crystal	space group	system	functional	result	measured
CoNi5	P-62m	+2% biaxial strain in the (0001) plane	EAM (force field)	energy relative to the unstrained cell 9.783 meV/atom; mean in-plane stress, positive in tension 6.721 GPa	-
hafnium tantalum vanadium sulfide HfTa$_2$VS$_8$	P2/m	-	HSE03	net magnetic moment 0.1 μB/atom	-
Mo3Pt2NiSi3	P3m1	-	GGA-PBEsol	density of states within about 0.2 eV of the Fermi level 0.601 states/eV per atom; shear modulus (Hill average) 26.30 GPa; Young's modulus (Hill average) 75.41 GPa; elastic constant C11 217.5 GPa; elastic constant C12 190.4 GPa; elastic constant C13 152.6 GPa	-
molybdenum germanide Mo$_5$Ge$_3$	I4/mcm	uniaxially strained by +1.5% along [001]	GGA-PBEsol	volume 15 Å³/atom	-
La-Ag-Ni-Sn compound La$_3$Ag$_2$NiSn$_3$	P$\bar{6}$2m	-	r2SCAN meta-GGA	density 7.772 g/cm³; mean distance to the nearest neighbour 2.954 Å; lattice constant a 7.841 Å; lattice constant c 4.202 Å; mean distance from the Ag site to its 9 nearest neighbours 3.157 Å	-
mercury oxide HgO	P3$_2$21	-1.5% biaxial strain parallel to (10$\bar{1}$0)	vdW-DF-C09	computed band gap 0.5 eV	unstrained HgO (Pnma): band gap 1.9 eV (powder)
zirconium silver silicide ZrAgSi$_2$	P4/nmm	-	OFR2	density of states within about 0.2 eV of the Fermi level 0.436 states/eV per atom	-
potassium lithium manganese chloride KLiMnCl$_6$	P312	-	HSE06 hybrid DFT	volume 27 Å³/atom	-
lead rhodium oxide PbRhO$_3$	P6$_3$/mmc	-	DFT-LDA	density of states within about 0.2 eV of the Fermi level 0.548 states/eV per atom	-
lutetium zirconium iron germanide LuZrFeGe$_2$	C2/m	-	GGA-PBEsol	density of states within about 0.2 eV of the Fermi level 0.675 states/eV per atom	-
Ba$_3$Sr$_3$Pb$_2$SbGe$_3$	C2	-2% biaxial strain parallel to (010)	SevenNet-l3i5 (machine-learned potential)	energy relative to the unstrained cell 4.424 meV/atom; mean in-plane stress, positive in tension -1.036 GPa	-
Y$_4$AlSiNO$_8$	P2$_1$/c	-	HSE06 hybrid DFT	volume 13 Å³/atom	volume 13.43 Å³/atom (300 K, diffraction)
C$_5$H$_4$N$_2$O$_3$Se$_2$	P$\bar{1}$	-	HSE06+D3	volume 12 Å³/atom	-
Hf2CAs	P63/mmc	-1% biaxial strain in the (0001) plane	GGA-PBEsol	density of states within about 0.2 eV of the Fermi level 0.596 states/eV per atom; energy relative to the unstrained cell 2.993 meV/atom; mean in-plane stress, positive in tension -2.565 GPa	-
ordered Mg$_{0.8}$Hg$_{0.2}$S$_{0.8}$Te$_{0.2}$	Cm	-	GGA-PBEsol	volume 25 Å³/atom	-
Ni-Cu-Sn-Bi compound Ni$_3$Cu$_6$Sn$_2$Bi	P3m1	-	SevenNet-l3i5 (machine-learned potential)	elastic constant C11 155.7 GPa; elastic constant C12 113.3 GPa; elastic constant C13 89.06 GPa; elastic constant C33 101.5 GPa; elastic constant C44 8.25 GPa	-